DFT results

crystal; symmetry; case; theory; remark; result; experiment
S5 Te1 V1 W2; #156; -; r²SCAN+D3(BJ); -; "elastic constant C13 12.62 GPa; elastic constant C33 49.12 GPa; elastic constant C44 14.44 GPa; largest spin moment on one atom 0.938 μB; Poisson's ratio (Hill average) 0.219"; -
TiPd2; I4/mmm; at 20 GPa; SCAN; -; "density of states within about 0.2 eV of the Fermi level 0.591 states/eV per atom; mean Fermi velocity 3.659 10⁵ m/s"; -
bismuth niobate; #36; ε_biax = +1.5% in the (001) plane; MACE-MPA-0 (machine-learned potential); -; "energy relative to the unstrained cell 4.273 meV/atom; mean in-plane stress, positive in tension 3.098 GPa"; -
intermetallic W2Ru4IrPt; #5; atomic ordering with Amm2 symmetry; PET-MAD-S 1.6 (machine-learned potential); -; volume 14.2 Å³/atom; -
C1 F1 I3; #62; 4.5 GPa; rVV10; -; computed smallest direct gap 1.433 eV; -
TiAu6Sn; C2/m; -; optPBE-vdW; -; density of states within about 0.2 eV of the Fermi level 0.527 states/eV per atom; -
Ba4Zr3Se10 (barium zirconium selenide); #139; -; SevenNet-l3i5 (machine-learned potential); -; volume 30.6 Å³/atom; -
cesium hexafluorosilicate; #225; ε_biax = +1% in the (111) plane; r2SCAN; -; volume 19.7 Å³/atom; unstrained Cs2SiF6 (Fm-3m): volume = 19.52 Å³/atom (diffraction)
Mo2 S5 Te3 W2; #156; -; HSE06+D3(BJ); doubtful; mean electron mass 0.64 m_e; -
Ba2AgAu4Sb3 (barium silver gold antimonide); #115; uniaxial [110] strain of +2.25%, laterally clamped; r2SCAN; -; "density of states within about 0.2 eV of the Fermi level 0.274 states/eV per atom; energy relative to the unstrained cell 3.027 meV/atom; uniaxial stress, positive in tension 1.756 GPa"; -
Rb2SnH5F; I4mm; +2.25% uniaxial strain along [100], other dimensions held; HSE06; -; computed band gap 2.97 eV; -
C7H6N2O8; #5; -; rVV10; -; energy of formation -0.53 eV/atom; -